When La2YNi (P4mm) is calculated with vdW-DF, the calculated band gap is 0.0 eV. We ran BEEF-vdW on a (100) slab of BaZn2Sb2 (P4/nmm) (slab thickness = 12.6 Å) (remark: doubtful) and found that its density of states within about 0.2 eV of the Fermi energy is 0.384 states/eV per atom. When Pd2NiF8 (C2/m) is calculated with MACE-MPA-0 (machine-learned potential) (remark: not the ground state), the frequency of the lowest Γ-point optical mode (negative values denote imaginary frequencies) is 73.28 cm⁻¹. When La2MoO6 (I4_1/acd) is calculated with r²SCAN+rVV10, the calculated largest energy gap near the Fermi level is 2.957 eV and the calculated energy of the lowest unoccupied state relative to the highest occupied state is 2.957 eV. In the lab, it shows an optical gap of 3.65 eV (at an unstated temperature, by reflection spectroscopy, on a powder). When MgNi6P4 (P-6m2) is calculated with LDA (remark: doubtful: it includes the strain energy of another functional's geometry), the formation energy from the elements is -0.6 eV atom⁻¹. We ran r²SCAN on S replacing O (site 4 of 4) in K2ZnSi2O6 (C222_1) (site fraction 1/24) (remark: doubtful: the cell isn't fully relaxed) and found that its substitution energy E_sub is 2.7 eV. When Zr2AuAl2 (P4/mbm) is calculated with rVV10, the density of states within about 0.2 eV of the Fermi energy is 0.373 states/eV per atom. We ran rev-vdW-DF2 on YAgAl (P-6m2) and found that its density of states within about 0.4 eV of the Fermi energy is 0.631 states/eV per atom. When a (10-11) slab of Ti2Ta (P6/mmm) (slab thickness = 4.5 Å) is calculated with HSE06 (remark: doubtful: the cells may differ in a second way, such as a distortion that only some of them made, so their differences needn't come from the stated change), the density of states within about 0.2 eV of the Fermi energy is 1.166 states/eV per atom. We ran r²SCAN on Mg4Pd5Bi (P4/mmm) and found that its formation energy from the elements is -0.6 eV atom⁻¹. When a neutral P-site vacancy (site 3 of 3) in ordered GaP0.75Sb0.25 (P3m1) (32-site supercell, all Δμ = 0 relative to the elemental phases) is calculated with HSE06 (remark: doubtful: it includes the strain energy of another functional's geometry), the ΔEf is 3.5 eV. When As substituting for Si (3-fold site) in Hf2Ni2Si3 (P21/m) (1 in 12) is calculated with PBEsol, the substitution energy E_sub is 0.8 eV. When a (010) slab of ordered In0.5Al0.5Se (P-1) (slab thickness = 5.0 Å) is calculated with HSE06, the calculated minimum direct band gap is 2.160 eV. We ran r²SCAN on a (100) slab of Nb4CrN5 (I4/m) (slab thickness = 6.9 Å) and found that its net magnetic moment μ is 0.3 Bohr magnetons per atom. We ran HSE06 on neutral interstitial O in YGaI4 (C2/m) (36-site supercell, all Δμ = 0 relative to the elemental phases) (remark: doubtful: it includes the strain energy of another functional's geometry) and found that its ΔEf is -1.5 eV. When a (10-10) slab of WTi2O6 (P-31m) (slab thickness = 8.6 Å) is calculated with HSE06 (remark: doubtful: it includes the strain energy of another functional's geometry), the E_surf is 1.2 J m-2.